Simulation summary

PET-OMAD-S (machine-learned potential) gives Cu3AsS4 [Pmc21, no. 26] a cell volume per atom of 18 Å³/atom. Experiment gives Cu3AsS4 (Pmn21) a volume of 18.37 Å³/atom (diffraction). vdW-DF2 gives Sc5Co4Pd [P4/mmm] a DOS within ~0.2 eV of E_F of 0.548 states/eV per atom. r²SCAN+rVV10 gives GeSb2Te4 [R3m, no. 160] (uniaxially strained by -1.2% along [11-20]) a cell volume per atom of 31 Å³/atom. DFT-PBEsol gives intermetallic Ag6CdGa [P4/mmm, no. 123] a formation energy of 0.0 eV atom⁻¹. hybrid DFT (HSE06) gives intermetallic Ru2Co2Ag [I4mm, no. 107] (at the lattice parameters of Ru2Co2Cu) (remark: doubtful: it relaxed to a cell whose proportions differ from the given one's by over 8%) a DOS within ~0.2 eV of E_F of 0.352 states/eV per atom, a spin polarisation near the Fermi level of -26.12 % and a maximum site-projected spin moment of 2.277 Bohr magnetons. DFT (LDA) gives intermetallic TiTaFePt [F-43m, no. 216] a cell volume per atom of 15 Å³/atom. rVV10 gives C2H6Cd [P21/c, no. 14] (+6.75% [010]/[100] shear strain) a computed VBM–CBM gap of 3.4 eV. EAM (force field) gives intermetallic Ta2Ni3 [P4/nmm, no. 129] ((001) plane strained biaxially by -0.5%) (remark: doubtful: it relaxed to a cell whose proportions differ from the given one's by over 8%) an E_strained − E_unstrained of 0.222 meV atom⁻¹ and an average in-plane stress (tensile positive) of -0.550 GPa. r²SCAN+D3(BJ) predicts that Bi4Sb2Se3 [P-3m1, no. 164] has a formation energy of -0.2 eV atom⁻¹. evGW@r²SCAN gives CuLiMgGeSTe3 [P1, no. 1] a computed VBM–CBM gap of 1.6 eV. rVV10 gives CH3N3O2Se [P-1, no. 2] (at 2 GPa) (remark: without LO-TO splitting) an ω_max(Γ) of 3112 cm^-1. DFT (r2SCAN) predicts that the lanthanum molybdenum carbide La2Mo2C3 [C2/m, no. 12] (under biaxial strain of +3% in the (100) plane, other dimensions fixed) has an E_strained − E_unstrained of 22.93 meV atom⁻¹ and an average in-plane stress (tensile positive) of 6.939 GPa.